| Crystal | Space group | System | Method | Remark | Result | lab value |
|---|---|---|---|---|---|---|
| Rh2Sb | Fm-3m, #225 | - | r2SCAN meta-GGA | - | elastic tensor component C44 51.05 GPa; isotropic Poisson ratio (VRH) 0.355; longitudinal sound speed in the polycrystalline material 4.999 km s⁻¹; polycrystalline transverse sound velocity 2.369 km s⁻¹; Debye characteristic temperature from elastic data 303.1 K | - |
| Ti2PbSrO6 | Imm2, #44 | - | DFT (PBEsol) | - | wavenumber of the lowest-lying optical phonon at the Brillouin zone centre (negative if imaginary) -45.72 cm⁻¹; mean high-frequency relative permittivity 6.924; long-wavelength index of refraction (isotropic average) 2.631 | Pb0.5Sr0.5TiO3 (alloy): refractive index 2.27 (film, at 532 nm) |
| NbVCP | P-6m2, #187 | -1.6% equibiaxial strain in (10-10) | PET-MAD-S 1.6 (machine-learned potential) | - | strain energy 9.152 meV atom⁻¹; direction-averaged in-plane stress σ_ip (positive for tension) -7.404 GPa | - |
| InNaPI | R3m, #160 | - | optB88-vdW | - | electron band mass 0.37 m0 | - |
| L12 FePt3 | - | - | RPBE | not the ground state | net spin moment 1.10 Bohr magnetons per atom | Fe0.25Pt0.75 (alloy, Fm-3m): saturation moment per atom 0.94 μB (4.2 K, magnetization) |
| L12 FePd3 | - | +2.4% equibiaxial strain in (001) | MEAM (force field) | - | strain energy 6.740 meV atom⁻¹; direction-averaged in-plane stress σ_ip (positive for tension) 2.996 GPa | - |
| NbHf3O8 | Pmm2, #25 | - | DFT (PBEsol) | doubtful | density of electronic states g(E) within roughly 0.4 eV on either side of the Fermi level 0.307 states/eV per atom | - |
| Y2La4O9 | C2/m, #12 | +3% equibiaxial strain in (001) | MACE-MPA-0 (machine-learned potential) | - | strain energy 5.437 meV atom⁻¹; direction-averaged in-plane stress σ_ip (positive for tension) 1.801 GPa | - |
| ordered W0.5Mo0.5SSe | Pm, #6 | -0.5% equibiaxial strain in (001) | GFN1-xTB (tight binding) | - | electron band mass 0.79 m0 | - |
| Ti2Mo2CN | Pm, #6 | - | rev-vdW-DF2 | - | density of electronic states g(E) within roughly 0.2 eV on either side of the Fermi level 0.590 states/eV per atom | - |
| TaWHf2O8 | Cmmm, #65 | - | DFT (PBE) | doubtful | density of electronic states g(E) within roughly 0.4 eV on either side of the Fermi level 0.500 states/eV per atom | - |
| Ga6AlP4As3 | R3m | - | GFN1-xTB (tight binding) | without LO-TO splitting | highest-frequency Γ mode without LO–TO splitting 384 cm⁻¹ | - |
| Hf2ZrTiS8 | P2/m | +4.5% uniaxial strain along [010], other dimensions held | PET-OMat-S+D3(BJ) (machine-learned potential) | without LO-TO splitting | highest-frequency Γ mode without LO–TO splitting 339 cm⁻¹ | - |
| Ba2TiRuO6 | P4/mmm | -1.5% biaxial strain in the (001) plane, other dimensions held | DFT (PBEsol) | - | ⟨d_NN⟩ 2.117 Å; min. Ti–1NN distance 1.952 Å; maximum first-shell bond length around titanium 1.971 Å | - |
| ordered Ge0.5Si0.5O2 | Cmmm, #65 | +1.6% axial strain along [100] at fixed cross-section | PET-OMAD-S (machine-learned potential) | - | strain energy 3.695 meV atom⁻¹; stress along the uniaxial loading direction (positive for tension) 8.343 GPa | - |
| calcite-type AlBO3 | R-3c, #167 | - | HSE06@PBE | - | theoretical energy gap 7.98 eV | - |
| Al3Zr2C4 | P63/mmc, #194 | - | PET-MAD-S 1.6 (machine-learned potential) | - | heat of formation -0.65 eV per atom | - |
| AgPd | P3m1 | -1.2% biaxial strain in the (11-20) plane | DFT (PBE) | - | volume per atom 16.3 Å³/atom | - |
| ferroelectric orthorhombic ZrO2 | - | +1% equibiaxial strain in (100) | mBJ | doubtful | electron band mass 1.44 m0 | - |
| SbTaP2Cl2 | P-6m2 | - | PBE+D3(BJ) | - | heat of formation -0.31 eV per atom | - |
| ordered Ge0.75Si0.25O2 | C2/m, #12 | -2.4% axial strain along [100] at fixed cross-section | HSE06 hybrid DFT | - | theoretical energy gap 4.63 eV | - |
| ZnAg2Li4Ge | R3m, #160 | -0.75% [0001] uniaxial strain | DFT (PBEsol) | - | volume per atom 14.7 Å³/atom | - |
| ZnCdCaSb2 | P3m1, #156 | -2% equibiaxial strain in (0001) | DFT (PBE) | - | strain energy 6.264 meV atom⁻¹; direction-averaged in-plane stress σ_ip (positive for tension) -1.875 GPa | - |
| Al2NiCo | P4/mmm, #123 | - | PET-OMat-S (machine-learned potential) | - | heat of formation -0.62 eV per atom | - |